In the lab, unstrained TlScS2 (P63/mmc) shows a band gap of 1.51 eV (optical).
Q: What does PBEsol give for thallium scandium sulfide (TlScS2) (P63/mmc, no. 194) ((0001) plane strained biaxially by +1%)?
A: The calculated E_gap is 0.75 eV.

Task: estimate the PBEsol result for lanthanum lead tantalum oxide (LaPb2TaO6) (C2/m, no. 12) ((001) plane strained biaxially by +3%).
Answer: electron band mass 0.35 m0

Q: What does optB88-vdW give for Cu6GaPb intermetallic (Pmm2, no. 25) ([100] axis strained by -3%, remaining dimensions unchanged)?
A: The calculated E_gap is 0.00 eV.

Q: What does PBE+D3(BJ) give for HfSe2 (P63/mmc)?
A: The cell volume per atom is 24.3 Å^3/atom.

Experimentally, Ga2O3 (monoclinic, C2/m) has a formation enthalpy of -1089.1 kJ/mol, or -2.2576 eV/atom (298 K).
Q: What does PBEsol give for gallium oxide (Ga2O3) (R3m, no. 160)?
A: The formation energy per atom is -1.90 eV per atom.

Q: What does PBEsol give for hafnium ruthenium titanium oxide (HfRu2TiO8) (P4mm, no. 99)?
A: The calculated lowest direct bandgap is 0.849 eV.

Q: What does PET-OMAD-S (machine-learned potential) give for lead germanide (PbGe) (F-43m, no. 216) (at the lattice parameters of SnGe)?
A: The polycrystalline shear modulus in the Voigt-Reuss-Hill approximation is 8.79 GPa, the Hill Young's modulus EH is 25.25 GPa, the elastic tensor component C11 is 72.53 GPa, the elastic tensor component C12 is 63.03 GPa and the elastic tensor component C44 is 13.26 GPa.

Task: estimate the r2SCAN result for zirconium chromium nitride (ZrCrN2) (P4/mmm, no. 123) (at the lattice parameters of ZrTiN2).
Answer: electronic DOS in a window of about ±0.2 eV centered on the Fermi energy 0.318 states/eV per atom, mean Fermi velocity ⟨vF⟩ 6.031 10⁵ m/s, degree of spin polarisation around EF 40.03 % and largest on-site spin moment 3.140 μ_B

Q: What does r2SCAN give for ordered Mg0.2Zn0.8O (R-3m, no. 166) ((0001) plane strained biaxially by -1.5%)?
A: The cell volume per atom is 9.5 Å^3/atom.

Task: estimate the PBEsol result for strontium cadmium oxide (SrCdO2) (P4/mmm, no. 123) (at the lattice parameters of SrFeO2).
Answer: ΘD (elastic) 457.8 K

Q: What does WC give for Fe6PtNi (P4/mmm)?
A: The electronic DOS in a window of about ±0.2 eV centered on the Fermi energy is 1.023 states/eV per atom, the degree of spin polarisation around EF is -50.29 % and the largest on-site spin moment is 2.703 μ_B.

Task: estimate the LDA result for Mn2PBr (P3m1, no. 156) (at the lattice parameters of Mn2PI).
Answer: density of states at the Fermi level 0.448 states/eV per atom, mean Fermi velocity ⟨vF⟩ 1.829 10⁵ m/s, degree of spin polarisation around EF -23.44 % and largest on-site spin moment 3.638 μ_B

Task: estimate the SCAN result for barium strontium molybdenum oxide (BaSrMo2O6) (P4/mmm, no. 123) ((001) plane strained biaxially by -1.2%).
Answer: calculated E_gap 0.00 eV

Task: estimate the HSE06@PBE result for indium gallium phosphide (InGa2P3) (P3m1, no. 156) ((0001) in-plane biaxial strain of +1.5%, no out-of-plane cell relaxation).
Answer: calculated lowest direct bandgap 1.642 eV

Task: estimate the PBE result for CuPt-ordered In0.5Ga0.5Sb ((0001) plane strained biaxially by -2.4%) (remark: without LO-TO splitting).
Answer: highest Γ-point phonon frequency 201 cm^-1

Task: estimate the SevenNet-l3i5 (machine-learned potential) result for Ca6SnGeO2 (P4/mmm, no. 123).
Answer: formation energy per atom -1.60 eV per atom